| crystal | space group | case | functional | remark | result | measured |
|---|---|---|---|---|---|---|
| HfIrSi2 | Pmn21 | (100) surface, 6.1 Å film | DFT-PBE | - | density of electronic states g(E) within roughly 0.2 eV on either side of the Fermi level 0.546 states/eV per atom | - |
| In3Al2P5 | R3m | (11-20) surface, 8.2 Å film | DFT-PBEsol | doubtful: it includes the strain energy of another functional's geometry | surface energy σ 0.73 J/m² | - |
| Ba₂MnMoO₆ | No. 225 | - | DFT-HSE06 | - | calculated energy of the lowest unoccupied state relative to the highest occupied state 0.137 eV; largest atomic spin magnetic moment 4.449 μB | ordered moment = 4.04 μB (cubic rock-salt-ordered double perovskite, powder, for Mn, neutron diffraction) |
| WC-type MoN(11-20) surface | - | 8.6 Å film | DFT-PBE | - | density of electronic states g(E) within roughly 0.2 eV on either side of the Fermi level 0.630 states/eV per atom | - |
| ordered Ta₀.₅Nb₀.₅Fe₂Al | No. 166 | - | MACE-MPA-0 (machine-learned potential) | - | minimum optical phonon frequency ω_min at the Γ point (imaginary modes negative) 135.7 cm⁻¹ | - |
| Hf₃Zr₄ON₆ | No. 1 | far pair | optB88-vdW | - | density of electronic states g(E) within roughly 0.4 eV on either side of the Fermi level 0.328 states/eV per atom | - |
| L12 NiPt₃ | No. 221 | - | DFT-PBEsol | doubtful: the average over energy may be far from the value at the Fermi level itself, and can even change the other way | density of electronic states g(E) within roughly 0.4 eV on either side of the Fermi level 1.448 states/eV per atom | - |
| Ni2SiO4 | Fd-3m | - | DFT-PBEsol | doubtful | magnetization M 0.57 μ_B/atom | - |
| ordered Sn₀.₅GeSi₅.₅C | No. 8 | - | DFT-PBEsol | - | ΔEf 0.28 eV atom⁻¹ | - |
| C14 Laves phase CaLi2 | P63/mmc | (10-10) surface, 10.6 Å film | DFT-PBEsol | - | work function 2.85 eV | - |
| wurtzite AlN | No. 186 | point defect V_Al[0], 36-atom cell | SCAN | - | calculated maximum gap around the Fermi energy 3.471 eV; calculated energy of the lowest unoccupied state relative to the highest occupied state 0.578 eV | undoped AlN (2H, P63mc): band gap = 6.2 eV (300 K) |
| CSi3 | P3m1 | neutral Si vacancy (next to 3 C), 36-atom cell, C-rich | DFT (LDA) | doubtful: it includes the strain energy of another functional's geometry | ΔEf -0.12 eV | - |